* orthorhombic Al$_{5}$Ti$_{3}$ (No. 42): GGA-PBEsol formation energy from the elements -0.22 eV atom⁻¹
* triclinic Zn$_{2}$Hg$_{3}$MgS$_{2}$Se$_{4}$ (No. 1): r²SCAN formation energy from the elements -0.66 eV atom⁻¹
* rhombohedral Al$_{3}$WTa$_{2}$ (No. 166): r2SCAN+SOC formation energy from the elements -0.23 eV atom⁻¹
* cubic Zn$_{2}$Sc$_{6}$CO (No. 225): HSE06 formation energy from the elements -1.05 eV atom⁻¹
* trigonal ordered Pb$_{2}$CdSe$_{0.5}$Te$_{2.5}$ (No. 156): r²SCAN formation energy from the elements -0.49 eV atom⁻¹
* monoclinic WTiHfSi$_{6}$ (No. 3): SCAN (remark: doubtful: it includes the strain energy of another functional's geometry) formation energy from the elements -0.40 eV atom⁻¹
* trigonal Mn$_{2}$DyO$_{6}$ (No. 162): r²SCAN formation energy from the elements -2.45 eV atom⁻¹
* orthorhombic AlNi$_{4}$Sc (No. 65): HSE06 formation energy from the elements -0.46 eV atom⁻¹
* La4PAsSb2 (P2/m): optB88-vdW (remark: doubtful: it includes the strain energy of another functional's geometry) formation energy from the elements -1.47 eV atom⁻¹
* ZrGaTl2 (I4/mmm): TM formation energy from the elements -0.13 eV atom⁻¹
* rhombohedral ordered In$_{0.8}$Ga$_{0.2}$As$_{0.4}$P$_{0.6}$ (No. 160): r²SCAN formation energy from the elements -0.37 eV atom⁻¹
* hexagonal GaSe (No. 194): PET-OMat-S (machine-learned potential) (remark: doubtful: it includes the strain energy of another functional's geometry) formation energy from the elements -0.30 eV atom⁻¹; vs measured: GaSe (P-6m2): formation enthalpy -159 kJ/mol, or -0.824 eV/atom (298 K)
* tetragonal SnCd$_{3}$Se$_{4}$ (No. 121): LDA formation energy from the elements -0.39 eV atom⁻¹
* rhombohedral Pb$_{7}$Se$_{4}$Te$_{3}$ (No. 160): r²SCAN formation energy from the elements -0.60 eV atom⁻¹
* cubic AgPdTi$_{2}$ (No. 225): BEEF-vdW formation energy from the elements -0.08 eV atom⁻¹
* CdMg5S5Se (P3m1): LDA formation energy from the elements -1.35 eV atom⁻¹